DFT results

ordered Si0.5Sn0.5 [Pmma, No. 51] was studied in DFT-LDA, where its elastic Debye temperature θ_D equals 304.3 K.
Within DFT (PBE), TaTiC2 [P4/mmm, No. 123] is found to have an elastic Debye temperature θ_D of 703.3 K.
ZnFeSSe [Cm, No. 8] was studied in MACE-MPA-0 (machine-learned potential) (remark: doubtful), where its elastic Debye temperature θ_D equals 243.1 K.
hcp Tc was studied in MACE-MPA-0 (machine-learned potential), where its elastic Debye temperature θ_D equals 384.3 K. In experiments on Tc (P63/mmc), the Debye temperature is 411 K (A3).
Within r²SCAN+D3(BJ), YScGaN3 [P3m1] is found to have an elastic Debye temperature θ_D of 569.6 K.
Within DFT (PBEsol), Zn2Cd3BeS6 [P3m1, No. 156] is found to have an elastic Debye temperature θ_D of 279.5 K.
Within DFT (PBEsol), ordered Ga0.75Al0.25Sb [P-4m2, No. 115] is found to have an elastic Debye temperature θ_D of 262.1 K.
fcc Co was studied in RPBE, where its elastic Debye temperature θ_D equals 463.0 K. In experiments on it, the Debye temperature is 410 K (cubic).
Ga2InPAs2 [Imm2, No. 44] was studied in PET-OMat-S (machine-learned potential), where its elastic Debye temperature θ_D equals 301.3 K.
Within DFT (PBE), D022 Al3Ti is found to have an elastic Debye temperature θ_D of 663.8 K. Experimentally, Al3Ti (I4/mmm) has a Debye temperature of 681 K (single crystal, 295 K, from elastic constants, ultrasonic velocities).
ordered In0.5Ga0.5N [P3m1, No. 156] was studied in DFT (PBE), where its elastic Debye temperature θ_D equals 456.7 K.
anti-NiAs-type NbN (started as P63/mmc) was studied in DFT (PBEsol), where its elastic Debye temperature θ_D equals 750.5 K. Experimentally, NbN (phase not stated) has a Debye temperature of 309 K.
Cd3S2Se [Imm2, No. 44] was studied in revPBE+D3, where its elastic Debye temperature θ_D equals 175.1 K.
B2 FeV was studied in vdW-DF-cx, where its elastic Debye temperature θ_D equals 439.6 K.
NaSbTe2 [R-3m, No. 166] was studied in DFT (PBE), where its elastic Debye temperature θ_D equals 187.2 K.
InGa2N3 [I-4m2] was studied in DFT (PBEsol), where its elastic Debye temperature θ_D equals 508.3 K.